triclinic thallium tantalum sulfide Tl₄Ta₂S₁₁ (#2), based on the r²SCAN-rVV10 crystal structure; HISS; calculated Eg^dir: 2.52 eV
chalcopyrite cadmium tin phosphide (#122); HSE; calculated Eg^dir: 1.17 eV [measured: band gap = 1.14 eV]
FeAl2O4 (Fd-3m); PBE+D3 (remark: D3 may have made this false); lattice parameter along the a axis: 8.155 Å [measured: a = 8.12 Å (H1_1 (spinel type), diffraction)]
CeIn3 (Pm-3m); PET-OMATPES (a learned potential that was trained on r2SCAN), at its own relaxed structure and not DFT's; volume: 26.0 A^3/atom [measured: volume = 25.80 Å³/atom (diffraction)]
V2AlC MAX phase (P63/mmc); BLYP; aggregate shear modulus: 117 GPa; polycrystalline elastic modulus E: 280 GPa; polycrystalline Poisson's ratio ν: 0.196; stiffness matrix element C11: 299 GPa; stiffness matrix element C12: 62.1 GPa; stiffness matrix element C13: 93.5 GPa [measured: shear modulus = 116 GPa (polycrystal, ultrasonic speeds of sound), Young's modulus = 235 GPa, Poisson's ratio = 0.2 (211 MAX phase)]
CsCl-type CsAu (Pm-3m); PBE+D3; lattice parameter along the a axis: 4.240 Å [measured: a = 4.258 Å (single crystal, single-crystal structure refinement)]
M'-type yttrium tantalate; r2SCAN0; calculated Eg^dir: 7.32 eV [measured: YTaO4 (C2/c): optical gap = 5.0 eV (single crystal, absorption edge from Tauc plots of polarized transmittance)]
IrS2 (Pnma); B3LYP; formation energy from the elements: -0.50 eV atom⁻¹ [measured: formation enthalpy = -138 kJ/mol]
orthorhombic zirconium triiodide (#59); BEEF-vdW; formation energy from the elements: -0.96 eV atom⁻¹ [measured: ZrI3 (phase not stated): formation enthalpy = -397.48 kJ/mol, or -1.0299 eV/atom (298 K)]
orthorhombic iridium diselenide (#62); LAK; calculated Eg^dir: 0.79 eV
monoclinic SnBa₂CsS₄Cl (#14); RPBE; volume: 34.4 A^3/atom [measured: volume = 30.44 Å³/atom (153 K, diffraction)]
tetragonal AuCsI₃ perovskite; RPBE; volume: 53.7 A^3/atom [measured: volume = 41.49 Å³/atom (297 K, diffraction)]